{"formula": "Ca1 H2 O2", "sg": "P3̄m1, No. 164", "case": "neutral native Ca interstitial (Caᵢ), 70-atom supercell", "xc": "r2SCAN meta-GGA", "remark": "doubtful: the moment doesn't fit the electron count, so bands are partly filled on this k-mesh", "theoretical largest E_g near the Fermi energy [eV]": 4.522, "theoretical energy separation between the highest filled and lowest empty states [eV]": 0.000}
{"formula": "cubic Zn₃N₂", "case": "S substituting for N (S_N) (site 2 of 2), 1 out of 16", "xc": "HSE06 hybrid DFT", "theoretical largest E_g near the Fermi energy [eV]": 0.754, "theoretical energy separation between the highest filled and lowest empty states [eV]": 0.000, "observed": "Zn3N2 (Ia-3): optical gap 1.25 eV (film, optical transmission)"}
{"formula": "hexagonal CrSi₂", "case": "Mo substituting for Cr (Mo_Cr), 1 out of 9", "xc": "r2SCAN meta-GGA", "theoretical largest E_g near the Fermi energy [eV]": 0.516, "theoretical energy separation between the highest filled and lowest empty states [eV]": 0.516, "observed": "undoped CrSi2 (C40, P6222): band gap 0.35 eV (thermal gap, resistivity and Hall effect)"}
{"formula": "Pb6 S1 Se4 Te1", "sg": "P1, No. 1", "case": "neutral Te-on-Se antisite defect (Te_Se) (site 4 of 4), 36-atom supercell", "xc": "CAM-B3LYP", "theoretical largest E_g near the Fermi energy [eV]": 3.272, "theoretical energy separation between the highest filled and lowest empty states [eV]": 3.272}